Computed values

ZnCd5Te6 (P31m), +1% biaxial strain in the (0001) plane / WC / volume 33 Å³ per atom
cubic GaAs / vdW-DF-cx / bulk modulus 68 GPa; vs observed: bulk modulus 75 GPa (cubic)
Y2CrCoO6 (P-6m2) / r²SCAN / calculated band gap 0.0 eV
AlGaN2 (P3m1) / PBE / calculated smallest direct gap 2.688 eV
SrPd2Ge2 (I4/mmm), on the lattice of SrNi2Ge2 / rSCAN / density of states within about 0.2 eV of the Fermi level 0.554 states/eV per atom
WSe2, isolated sheet / LDA / electron effective mass 0.57 electron masses
Na2Co3P2Cl2 (C2/c) / PBEsol / volume 17 Å³ per atom
Zr2N (P4_2/mnm) / PBEsol / volume 16 Å³ per atom
SbTe3 (R3m), at 2 GPa / PBEsol / density of states within about 0.2 eV of the Fermi level 0.613 states/eV per atom / mean Fermi velocity 8.043 10⁵ m/s
NbTi2Al6 (C222) / MACE-MPA-0 (machine-learned potential) (remark: without LO-TO splitting) / highest zone-center phonon 322 cm⁻¹
ZrSiC2 (P6_3mc), -1.5% uniaxial strain along [0001] / r²SCAN / volume 13 Å³ per atom
SnGe3HfSiN8 (Pm) / PBE / shortest distance from Ge to its first shell of neighbours 1.851 Å / longest distance from Ge to its first shell of neighbours 1.933 Å
V2Ir3Cu3 (P-4m2), at 5 GPa / PBEsol / calculated band gap 0.0 eV
HfNiGe (F-43m) / PBEsol (remark: doubtful) / mean electronic relative permittivity 19.66
L12 Ni3Fe (Pm-3m), -1% biaxial strain in the (001) plane / rev-vdW-DF2 / density of states within about 0.2 eV of the Fermi level 0.793 states/eV per atom / spin polarisation near the Fermi level -61.24 % / largest spin moment on one atom 2.819 μB / energy relative to the unstrained cell 1.955 meV/atom / mean in-plane stress, positive in tension -2.957 GPa; vs observed: unstrained Ni3Fe (Pm-3m): ordered moment 2.75 μB (for Fe, neutron diffraction)
WZ InP / HSE06 / calculated smallest direct gap 1.078 eV; vs observed: InP (P63mc): band gap 1.42 eV (nanostructure, 300 K, photoluminescence)